First-principles data

HSE06@PBE run on F6 Pd1 Rb2 (Fm-3m, #225), -3% biaxial strain in the (001) plane finished: theoretical band gap = 4.37 eV
DFT-r2SCAN run on pyrite-type RuS2 (Pa-3), +0.75% biaxial strain in the (001) plane finished: mean atomic volume = 15.1 Å3/atom [experimental value: unstrained RuS2 (Pa-3): volume 14.72 Å³/atom (diffraction)]
CHGNet 0.3.0+D3(BJ) (machine-learned potential) run on Al5 In1 N6 (P3m1, #156), at 10 GPa finished: mean atomic volume = 10.7 Å3/atom
PBE+D3(BJ) run on Au1 Br1 (P42/ncm, #138), -1.2% biaxial strain in the (001) plane finished: strain energy per atom = 0.808 meV per atom, average in-plane stress (σ_xx + σ_yy)/2 (tensile > 0) = -0.386 GPa
PET-OMAD-S+D3(BJ) (machine-learned potential) run on InGaS2 (P63mc) (remark: without LO-TO splitting) finished: maximum zone-center phonon frequency (no LO-TO splitting) = 335 cm-1
MACE-MPA-0 (machine-learned potential) run on WC-type VN finished: mean atomic volume = 8.8 Å3/atom [experimental value: VN (Fm-3m): volume 8.79 Å³/atom (diffraction)]
DFT-PBEsol run on Ba1 O6 Sr1 Ti2 (P4mm, #99), +0.8% uniaxial strain along [110] finished: mean atomic volume = 12.3 Å3/atom
PET-MAD-S 1.6 (machine-learned potential) run on ordered Na0.6Li0.4F (R-3m, #166) finished: lowest zone-center optical phonon frequency (negative if imaginary) = 83.42 cm-1